First-principles data

SevenNet-0 (machine-learned potential) predicts that Th2Al (I4/mcm) (remark: without LO-TO splitting) has an ω$_{max}$(Γ) of 314 1/cm. PET-OMat-S (machine-learned potential) gives ordered Zr$_{0.5}$Hf$_{0.5}$H (Pmm2) a ΔE$_{f}$ of -0.4 eV/atom. DFT-LDA predicts that HfSnS$_{4}$ (P-3m1) (at 1 GPa) has a hole conductivity effective mass (directional harmonic mean) of 0.577 m_e. vdW-DF-cx gives rock-salt NaF (Fm-3m) (+2% uniaxial strain along [110], other dimensions held) (remark: without LO-TO splitting) an ω$_{max}$(Γ) of 245 1/cm. Experiment gives unstrained NaF (Fm-3m) a highest zone-centre phonon of 250.5 cm⁻¹. GW (G₀W₀@PBE) predicts that rock salt sodium chloride (Fm-3m) (on the lattice of AgCl) has a theoretical smallest direct gap of 8.271 eV. Experimentally, unstrained NaCl (rock-salt, Fm-3m) has a band gap of 8.5 eV (approximate). r2SCAN meta-GGA gives InNiPdSn (P3m1) (remark: doubtful: it includes the strain energy of another functional's geometry) a ΔE$_{f}$ of 0.0 eV/atom. WC gives Mn$_{6}$RuPtO$_{2}$ (P4/mmm) (remark: doubtful: it includes the strain energy of another functional's geometry) a ΔE$_{f}$ of -0.3 eV/atom. EAM (force field) gives CoPt (Pm-3m) (remark: without LO-TO splitting) an ω$_{max}$(Γ) of 225 1/cm. GGA-PBEsol predicts that manganese telluride (MnTe) (P6$_{3}$/mmc) (remark: doubtful) has an electronic DOS in a window of about ±0.2 eV centered on the Fermi energy of 0.453 states/eV per atom and a Poisson's ratio (Voigt–Reuss–Hill average) of 0.208. r2SCAN meta-GGA gives sodium ferrite (NaFeO$_{2}$) (R-3m) (-0.8% uniaxial strain along [0001]) a maximum local spin moment of 3.851 Bohr magnetons. Measurements on unstrained NaFeO2 (β, Pna21) find an ordered moment of 4.2 μB (for Fe, 290 K). GGA-PBEsol predicts that LaAgV2O6 (P4/mmm) has a magnetic moment per atom of 0.2 Bohr magnetons per atom. GFN1-xTB (tight binding) predicts that GeSi6 (R3m) (+1% biaxial strain in the (0001) plane) has an average volume per atom of 23 Å3/atom. r2SCAN meta-GGA gives BeZnS$_{2}$ (R3m) a hole conductivity effective mass (directional harmonic mean) of 0.492 m_e. GGA-PBEsol gives ZrMoO$_{5}$ (I4mm) (at 4 GPa) (remark: doubtful) a hole conductivity effective mass (directional harmonic mean) of 1.522 m_e. GGA-PBE predicts that ScZnGaO4 (R3m) has a theoretical band-gap energy of 2.4 eV. GGA-PBE predicts that PbSnSTe (C2/m) (+1% uniaxial strain along [010], other dimensions held) has a theoretical band-gap energy of 0.2 eV. DFT-LDA gives Cu3Au-type MnPt$_{3}$ (at 3 GPa) an average volume per atom of 14 Å3/atom. When MnPt3 (Pm-3m) at ambient pressure is measured, the volume is 14.80 Å³/atom (diffraction). GGA-PBEsol predicts that In3Ga3Sb2As4 (Pm) has a ⟨d$_{NN}$⟩ (Sb site, 4-fold coordination) of 2.711 Å. GGA-PBEsol gives HfAl (P-6m2) (-1% uniaxial strain along [1-100]) an average volume per atom of 19 Å3/atom. PBE+D3 gives anti-Ruddlesden-Popper Sr$_{4}$P$_{2}$O (I4/mmm) (+4.5% biaxial strain in the (001) plane) an electron band mass of 0.28 m_e. GGA-PBE predicts that a two-dimensional crystal of ordered InSe$_{0.5}$S$_{0.5}$ (+0.5% biaxial strain in its plane) has an electron band mass of 0.21 m_e. DFT-LDA gives LaAu (Cmcm) (+6.75% shear strain between [100] and [001]) an electronic DOS in a window of about ±0.2 eV centered on the Fermi energy of 0.760 states/eV per atom and a mean Fermi velocity ⟨v$_{F}$⟩ of 4.353 10⁵ m/s. vdW-DF-cx predicts that TaRuIrCo (Pmmm) (+3.6% uniaxial strain along [010]) has a theoretical band-gap energy of 0.0 eV. PET-OMat-S (machine-learned potential) predicts that KLiH2S2 (P-4m2) (at a pressure of 8 GPa) has an average volume per atom of 15 Å3/atom.